At the r2SCAN level, orthorhombic EuNbO3 shows a cell volume per atom of 13 Å3/atom. Experimentally, EuNbO3 (Imma) has a volume of 12.92 Å³/atom (90 K, diffraction).